First-principles data

- InGaBAs3 (space group P3m1), (11-20) surface, 5.9 Å film: PBE mean nearest-neighbor separation 2.303 Å, film thickness measured between the outermost atomic centers 4.807 Å, minimum nearest-neighbour distance 2.035 Å
- SrHg (space group Pm-3m), Ga substituting for Hg, 1 in 16: PBE substitution energy E_sub 0.32 eV
- Sn₂S₃Se (space group Cm), 2D sheet, 3 monolayers: r²SCAN+rVV10 (remark: doubtful) conduction-band effective mass 0.38 m0
- In₃AlP₄ (space group Amm2): LDA conduction-band effective mass 0.09 m0
- rock-salt yttrium nitride (space group Fm3̄m): PBE V/N 14.7 Å3/atom; vs expt.: volume = 14.50 Å³/atom (diffraction)
- Ga₂SeS (space group P3m1), 2D sheet, 4 monolayers: PBE+D3(BJ) cleaving energy 0.32 J m⁻²
- ZrNbCN (space group R3m), neutral N-on-C antisite defect, 28-site supercell, all Δμ = 0 relative to the elemental phases: PBEsol formation energy -1.56 eV
- periclase (magnesium oxide), (110) surface, 7.4 Å slab: LAK electron affinity 2.52 eV; vs expt.: MgO (Fm-3m): electron affinity = 1 eV
- Hf₃W₃C₅ (space group Cm), neutral W-on-Hf antisite defect (site 2 of 2), 33 atoms/cell: PBEsol DOS within ~0.4 eV of E_F 0.356 states/eV per atom
- InGaPSb (space group Pmm2): PBEsol formation energy referenced to the P4̄m2 phases of Ga₂PSb and In₂PSb 18.02 meV/atom
- GeSi₂C₂Sn (space group I4̄m2): PET-OMAD-S (machine-learned potential) Hill shear modulus 70.81 GPa, Hill Young's modulus E_H 178.7 GPa, elastic tensor component C11 204.0 GPa, elastic tensor component C12 64.96 GPa, elastic tensor component C13 94.01 GPa, elastic tensor component C33 217.2 GPa
- YIr2Si2 (space group I4/mmm), (100) surface, 12.0 Å film: r²SCAN surface energy γ 2.25 J m⁻²
- AlSb (space group P3m1), neutral Al vacancy, under +1% of biaxial strain in the (0001) plane, 36-atom cell, Al-rich: PBE+D3 (remark: doubtful: it includes the strain energy of another functional's geometry) formation energy 2.65 eV
- chalcopyrite copper aluminum disulfide: B3LYP calculated largest energy gap near the Fermi level 3.404 eV, calculated energy gap between occupied and unoccupied states 3.404 eV; vs expt.: band gap = 3.46 eV
- beta-silicon nitride, O at the N position (site 2 of 2), site fraction 1/16: SevenNet-l3i5+D3(BJ) (machine-learned potential) substitution energy E_sub -0.65 eV
- Sc2TaNbO8 (space group Cmmm), (010) surface, 10.4 Å film: PBEsol ionisation energy 6.98 eV
- wurtzite gallium antimonide(101̄0) (space group P6₃mc), 7.5 Å slab: HSE06@PBE electron affinity 3.73 eV; vs expt.: GaSb (F-43m): electron affinity = 4.06 eV (approximate value)
- VNbO4 (space group Imm2): LDA DOS within ~0.4 eV of E_F 0.375 states/eV per atom, degree of spin polarisation around E_F 56.11 %, maximum atom-resolved spin moment 1.457 μB
- anatase-type tin dioxide (space group I4₁/amd), Ti at the Sn position, site fraction 1/10: revTPSS calculated largest energy gap near the Fermi level 2.362 eV, calculated energy gap between occupied and unoccupied states 2.362 eV; vs expt.: undoped SnO2 (rutile, P42/mnm): band gap = 3.7 eV (0 K)
- RuZr, (110) film, about 11 Å thick: PBE+SOC DOS within ~0.2 eV of E_F 0.676 states/eV per atom
- Sb₂Se₂Te, Br at the Te position in a sheet, site fraction 1/7: PBE (remark: doubtful) net spin magnetic moment per cell 0.423 μB, maximum atom-resolved spin moment 0.011 μB
- SnCuO₂ (space group Cm): r²SCAN+rVV10 V/N 14.1 Å3/atom
- HfSnGeSiO8 (space group Pmmm): MACE-MPA-0 (machine-learned potential) E_f -2.35 eV atom⁻¹
- MoCoAl₁₀ (space group R3̄), Pt at the Co position, site fraction 1/4: LDA a-axis lattice constant 4.866 Å, length of lattice vector c 25.76 Å, mean dopant–neighbour distance over the 12 closest atoms 2.774 Å, ΔV_atom/V_atom 1.009 %